compound, space group, system, method, remark, result, experiment
Zn2SnGeO6, R3, -2% isotropic strain within the (0001) plane, DFT-PBE, -, "energy relative to the unstrained cell 10.77 meV/atom; mean in-plane stress, positive in tension -7.762 GPa", -
Fe2CoPt, Cmcm, -, DFT (LDA), doubtful: it includes the strain energy of another functional's geometry, energy of formation -0.01 eV/atom, -
Bi3SbSeTe5, Pm, -, GFN1-xTB (tight binding), -, volume 29.4 Å³/atom, -
yttrium orthoniobate, I-4m2, -, DFT-PBEsol, doubtful, mean electron mass 0.46 m_e, -
AuCuIn2Sn4, P-3m1, -1.6% isotropic strain within the (10-10) plane, PBE+D3, -, density of states within about 0.2 eV of the Fermi level 0.362 states/eV per atom, -
Cs2AgInI6, Fm-3m, -, PET-OMAD-S (machine-learned potential), without LO-TO splitting, top optical phonon 132 cm-1, -
TaSi5C3Ge3, Cm, -, DFT-r2SCAN, -, density of states within about 0.4 eV of the Fermi level 0.283 states/eV per atom, -
ordered Ga0.6Al0.4As, Imm2, -, rSCAN, -, mean electron mass 0.09 m_e, -
ThAl2C, R-3m, -, MACE-MPA-0 (machine-learned potential), -, energy of formation 0.09 eV/atom, -
Na2NiO2, Cmc2_1, -, DFT-PBE, -, lowest optical phonon at the zone centre (negative if imaginary) 27.72 cm⁻¹, -
zinc metasilicate, C2/m, -, PBE+D3(BJ), -, mean electron mass 0.36 m_e, -
Ag2Cu3AuSn2, Pm, at the lattice parameters of Ag2Cu3NiSn2, DFT-PBEsol, -, density of states within about 0.2 eV of the Fermi level 0.243 states/eV per atom, -
Ba3NP, Pm-3m, -, MACE-MPA-0 (machine-learned potential), -, bulk modulus 37 GPa, -
antiperovskite Ca3PbO, Pm-3m, -, PBE+D3, -, bulk modulus 54 GPa, -
potassium metatantalate, Pnma, -, GLLB-SC, -, theoretical smallest direct gap 4.295 eV, "KTaO3 (Pm-3m): smallest direct gap 4.15 eV (295 K, spectroscopic ellipsometry)"
CoPb, Pm-3m, at the lattice parameters of CoSn, PET-OMat-S (machine-learned potential), -, bulk modulus 152 GPa, -